DFT results

crystal  space group  system  functional  V/N [Å³/atom]  measured
Ti$_{3}$NiSi$_{4}$  Pm  -3% biaxial strain in the (100) plane  PBEsol  13.2  -
ordered Mg$_{0.5}$Cd$_{0.5}$F$_{2}$  Cmmm  -3% biaxial strain in the (010) plane  PBEsol  12.5  -
zinc tin trioxide  R3m  +2.4% biaxial strain in the (0001) plane  LDA  11.5  -
ordered Ga$_{0.5}$Al$_{1.5}$O$_{3}$  R$\bar{3}$  +2% biaxial strain in the (0001) plane  LDA  9.4  -
Mg$_{3}$SSe$_{2}$  P$\bar{6}$m2  -  PBE  20.1  -
orthorhombic tridymite (silicon(IV) oxide)  C222$_{1}$  +1.5% uniaxial strain along [010]  PBE  15.6  unstrained SiO2 (C2221): volume = 15.08 Å³/atom (diffraction)
TiGe3O8  Immm  -  PET-OMAD-S (machine-learned potential)  9.7  -
Zr5C3Si2  R-3m  at 6 GPa  r²SCAN  15.1  -
YScO3  R-3c  -  PBE  12.8  -
Ni$_{5}$CuAl$_{6}$  Cmmm  -  PBEsol  11.9  -
Sr2RuSnO6  I4/m  at 10 GPa  PBEsol  12.0  -
ScSn$_{3}$As$_{4}$  Pm$\bar{3}$m  -  MACE-MPA-0 (machine-learned potential)  23.4  -
AuAg2Sn  P-6m2  -  PBEsol+D3(BJ)  18.0  -
Co$_{2}$Pd  I4/mcm  -  EAM (force field)  13.6  -
TaIrCo2  P4/mmm  -  PBEsol  12.7  -
ZnCuIn$_{4}$O$_{8}$  F$\bar{4}$3m  -  BLYP  14.0  -